Calculated properties

[r2SCAN] LaYFe2CGe2 (space group Cm), +0.5% uniaxial strain along [100]: atomic volume = 17 A^3/atom
[PBEsol] Al1 Mo1 N4 Ru2 (space group P3m1, no. 156): atomic volume = 10 A^3/atom
[MACE-MPA-0 (machine-learned potential)] Ni7 Rh3 (space group C2/m, no. 12), -1% biaxial strain in the (100) plane: atomic volume = 12 A^3/atom
[r2SCAN] Br1 Cl1 H4 Hg2 N2 (space group Pmm2, no. 25), +2.4% biaxial strain in the (001) plane: atomic volume = 16 A^3/atom
[r2SCAN+D3(BJ)] As1 Se1 (space group P2₁/c, no. 14), at 4 GPa: atomic volume = 23 A^3/atom; vs measured: As1 Se1 (P21/c) at ambient pressure: volume = 26.65 Å³/atom (diffraction)
[LDA] Hg6 S1 Se4 Te1 (space group C222, no. 21): atomic volume = 28 A^3/atom
[PET-OMat-S (machine-learned potential)] Pt2Si (space group P-62m): atomic volume = 15 A^3/atom; vs measured: Pt2Si (I4/mmm): volume = 15.49 Å³/atom (diffraction)
[r2SCAN] Ag2 Al1 H5 (space group P4/mmm, no. 123): atomic volume = 11 A^3/atom
[PET-OMat-S (machine-learned potential)] ordered In₀.₈Ga₀.₂As (space group I4̄, no. 82): atomic volume = 28 A^3/atom
[EAM (force field)] Au2 Pb5 (space group R3̄m, no. 166), at 1 GPa: atomic volume = 29 A^3/atom
[PET-OMat-S (machine-learned potential)] RhC₆N₆H₃ (space group P3̄1m, no. 162), -2.4% biaxial strain in the (0001) plane: atomic volume = 14 A^3/atom
[PET-OMat-S+D3(BJ) (machine-learned potential)] C₁₆H₂₂O₈ (space group P1̄, no. 2), at 3 GPa: atomic volume = 8 A^3/atom; vs measured: C16H22O8 (P-1) at ambient pressure: volume = 9.77 Å³/atom (293 K, diffraction)
[r2SCAN+SOC] PbSnO3 (space group Fd-3m), at 4 GPa: atomic volume = 15 A^3/atom; vs measured: PbSnO3 (Fd-3m) at ambient pressure: volume = 15.39 Å³/atom (diffraction)
[PBEsol] Si3 Ti2 V1 (space group Amm2, no. 38), -1% biaxial strain in the (010) plane: atomic volume = 14 A^3/atom
[r2SCAN+SOC] CuGe2As3 (space group Imm2): atomic volume = 22 A^3/atom
[HSE06] O8 Pb3 Sr2 (space group C2/m, no. 12): atomic volume = 16 A^3/atom
[PBEsol] Gd3 O1 Ti1 (space group P4̄m2, no. 115) (remark: doubtful): atomic volume = 21 A^3/atom
[PET-MAD-S 1.6 (machine-learned potential)] As1 Sn2 Ta6 (space group P6̄2m, no. 189): atomic volume = 18 A^3/atom
[LDA] I4 Li2 Mg1 (space group Cmmm, no. 65): atomic volume = 28 A^3/atom
[PET-OMAD-S+D3(BJ) (machine-learned potential)] Ga2In4As3Sb3 (space group P3m1): atomic volume = 28 A^3/atom
[MACE-MPA-0 (machine-learned potential)] Ag1 Au1 Ce2 Sn2 (space group P3m1, no. 156): atomic volume = 25 A^3/atom
[PBEsol] Fe1 Si2 Ti2 (space group P4/mbm, no. 127), +1% biaxial strain in the (100) plane: atomic volume = 14 A^3/atom
[MS-PBEl] Mo5 Nb1 Ta2 (space group I4/mmm, no. 139): atomic volume = 16 A^3/atom
[MACE-MPA-0 (machine-learned potential)] Ba1 Bi1 Ca1 O6 Sn1 (space group F4̄3m, no. 216): atomic volume = 15 A^3/atom